crystal; symmetry; system; experiment; functional; remark; result
BaTi4O9; Pmmn; -; a = 3.797, b = 14.532, c = 6.294 Å (X-ray powder diffraction, on the paper's own axes); r²SCAN+D3; -; "a 3.778 Å; b-axis lattice constant 14.518 Å; c-axis length 6.300 Å"
orthorhombic Ba2SiO4; Pnma; -; volume 15.84 Å³/atom (diffraction); r²SCAN+D4; -; atomic volume 15.8 Å3/atom
HfAu; P4/nmm; -; a = 3.46 Å (TiCu type (B11)); vdW-DF3-opt2; -; "a 3.481 Å; c-axis length 6.308 Å"
NiSO4; Cmcm; -; -; r2SCAN meta-GGA; in its own antiferromagnetic order; net magnetization 0.00 μ_B/atom
BaNd2CuO5; P4/mbm; -; a = 6.695, c = 5.819 Å (diffraction); BLYP; -; "a 6.853 Å; c-axis length 5.952 Å"
Ba4B11O20F; Cmc21; -; a = 18.811, b = 10.715, c = 8.603 Å (296 K, diffraction, on the paper's own axes); BLYP; -; "a 19.244 Å; b-axis lattice constant 11.014 Å; c-axis length 8.844 Å"
inyoite (CaB3O3(OH)5·4H2O); -; -; -; vdW-DF3-opt2; it relaxed far from the starting structure; "G (polycrystalline average) 16.7 GPa; Young's modulus (isotropic average) 43.4 GPa; isotropic Poisson's ratio 0.298; second-order elastic constant C11 66.2 GPa; second-order elastic constant C12 21.7 GPa; second-order elastic constant C13 21.2 GPa"
CsBiGeS4; P21/c; -; -; MS2; -; "a 6.605 Å; b-axis lattice constant 6.923 Å; c-axis length 19.339 Å; angle between the a and c axes 112.10 degrees"
Li2WO4; R-3; -; a = 14.361, c = 9.602 Å (phenakite type, single crystal, X-ray diffraction); BEEF-vdW; -; "a 14.594 Å; c-axis length 9.743 Å"
cubic Rb2TeBr6; -; -; -; DFT (PBEsol); -; atomic volume 34.2 Å3/atom
delafossite CuGaO2; R-3m; -; -; revPBE; the highest polar mode's; zone-center TO phonon frequency 567 1/cm
orthorhombic perovskite SmScO3; -; -; SmScO3 (Pnma): refractive index 2.07 (film, ellipsometry at 400 nm); RPBE; of the electrons alone, at long wavelengths; "index of refraction 2.19; linear birefringence 0.0635"
B1 RbCl; -; -; static permittivity 5 (NaCl type); r²SCANh; -; total (electronic + ionic) dielectric constant 4.8
Ba3Sr2Ti5O15; C2/m; -; -; DFT (PBE); -; atomic volume 12.7 Å3/atom
PbCuAsS3; Pmn2_1; -; static permittivity 40 (seligmannite, 295 K, at 2 GHz); HSEsol; -; total (electronic + ionic) dielectric constant 18.4
chalcopyrite AgGaS2; I-42d; -; static permittivity 8.41 (average over crystal directions); DFT-LDA; -; total (electronic + ionic) dielectric constant 10.2
pyrite FeS2; Pa-3; -; refractive index 2.6 (at 550 nm); BLYP; of the electrons alone, at long wavelengths; "index of refraction 4.48; linear birefringence 0.000"
MgTa2O6; P42/mnm; -; -; r2SCAN meta-GGA; -; ε∞ 4.66
Co2TiGa; Fm-3m; -; formation enthalpy -217 kJ/mol (give or take 0.027, at 298 K, by direct synthesis calorimetry); HSE06+D3; -; heat of formation -0.61 eV/atom
DyFeO3 orthoferrite; -; at the r2SCAN+rVV10 geometry; size of the birefringence 0.034 (orthorhombic perovskite, at 633 nm); HSE06 hybrid DFT; on the structure from r²SCAN+rVV10, of the electrons alone, at long wavelengths; "index of refraction 2.23; linear birefringence 0.0510"
B1 KF; -; -; band gap 10.8 eV (rock salt, mostly low-temperature values); HSE06 hybrid DFT; -; calculated bandgap energy 8.10 eV
spinel CdCr2Se4; Fd-3m; -; Debye temperature 237 K (polycrystal, calorimetric, low-temperature heat capacity); rev-vdW-DF2; -; "longitudinal sound velocity 4.27 km s⁻¹; transverse sound velocity vt 2.07 km s⁻¹; θD 244 K"
tetragonal scheelite BiVO4; -; -; BiVO4 (Pbcn): volume 13.51 Å³/atom (diffraction); DFT (PBE); -; atomic volume 13.1 Å3/atom
hexagonal WC; -; -; shear modulus 280 GPa, Young's modulus 696 GPa (simple hexagonal), Poisson's ratio 0.22 (298 K), C11 720 GPa (single crystal, ultrasonic pulse-echo), C12 254 GPa (single crystal, ultrasonic pulse-echo), C13 267 GPa (single crystal); DFT (PBE); -; "G (polycrystalline average) 281 GPa; Young's modulus (isotropic average) 679 GPa; isotropic Poisson's ratio 0.207; second-order elastic constant C11 700 GPa; second-order elastic constant C12 231 GPa; second-order elastic constant C13 171 GPa"
Be; P6_3/mmc; -; -; HSE06 hybrid DFT; without LO-TO splitting; ω_max(Γ) 710 1/cm
wurtzite CdSe; P63mc; -; a = 6.05 Å; revTPSS; -; "a 4.351 Å; c-axis length 7.070 Å"
hexagonal HoMnO3; P6_3cm; -; -; optB86b-vdW; -; "G (polycrystalline average) 73.1 GPa; Young's modulus (isotropic average) 191 GPa; isotropic Poisson's ratio 0.307; second-order elastic constant C11 222 GPa; second-order elastic constant C12 112 GPa; second-order elastic constant C13 130 GPa"
Be4B; P4/nmm; -; formation enthalpy -18.8 kcal/mol (298 K); r²SCAN+rVV10; -; heat of formation -0.01 eV/atom
sulvanite Cu3VS4; P-43m; on the r2SCAN structure; -; r²SCAN0; -; calculated Eg (direct) 3.21 eV
B2 YRh; Pm-3m; -; formation enthalpy -152 kJ/mol, or -0.789 eV/atom (298 K, high temperature calorimetry); revTPSS; -; heat of formation -0.76 eV/atom
K2Ca(CO3)2; R-3m; -; a = 5.38, c = 18.12 Å (X-ray diffraction); r2SCAN meta-GGA; -; "a 5.380 Å; c-axis length 17.982 Å"
rock-salt RbBr; -; -; band gap 7.4 eV (rocksalt); r²SCAN+D4; -; calculated Eg (direct) 4.92 eV